{"compound": "Nd2CN2O2", "space_group": "P-3m1, no. 164", "method": "PBEsol", "lattice constant a [Å]": 3.838, "lattice constant c [Å]": 8.207, "density [g/cm³]": 5.718, "mean distance to the nearest neighbour [Å]": 1.848, "shortest distance between two atoms [Å]": 1.234, "experimental value": "a = 3.884, c = 8.311 Å (powder X-ray diffraction)"}
{"compound": "zinc-blende InP", "space_group": "F-43m", "system": "Ru substituting for In, 1 in 16", "method": "r²SCAN", "lattice constant a [Å]": 5.870, "mean distance from the doped site to its 4 nearest neighbours [Å]": 2.281, "change in volume per atom [%]": -1.880}
{"compound": "InPO4", "space_group": "I41/amd", "method": "r²SCAN", "lattice constant a [Å]": 6.689, "lattice constant c [Å]": 5.903}
{"compound": "Mg2Cd3S4Te", "space_group": "I-4m2, no. 119", "system": "Au atom occupying a Cd lattice site (Au_Cd) (next to 4 S), 1/15 substitution", "method": "r²SCAN", "lattice constant a [Å]": 4.211, "lattice constant c [Å]": 29.14, "mean distance from the doped site to its 4 nearest neighbours [Å]": 2.524, "change in volume per atom [%]": -0.446}
{"compound": "Sc3Hf5P8", "space_group": "R-3m, no. 166", "method": "r²SCAN", "lattice constant a [Å]": 7.421, "lattice constant c [Å]": 18.23}
{"compound": "HfTe4", "space_group": "C2/c, no. 15", "system": "I atom occupying a Te lattice site (I_Te), 1/24 substitution", "method": "PBEsol", "lattice constant a [Å]": 9.237, "lattice constant b [Å]": 9.270, "lattice constant c [Å]": 7.100, "mean distance from the doped site to its 3 nearest neighbours [Å]": 3.037, "change in volume per atom [%]": 1.315}
{"compound": "W3S4Te2", "space_group": "Cm, no. 8", "system": "As atom occupying a Te lattice site (As_Te) (site 1 of 2), 1/6 substitution", "method": "r2SCAN+D3(BJ)", "lattice constant a [Å]": 13.06, "lattice constant b [Å]": 3.287, "lattice constant c [Å]": 10.02, "mean distance from the doped site to its 3 nearest neighbours [Å]": 2.551, "change in volume per atom [%]": -1.859}
{"compound": "ordered In0.75Ga0.25P", "space_group": "R3m, no. 160", "method": "PBEsol", "lattice constant a [Å]": 4.081, "lattice constant c [Å]": 80.11}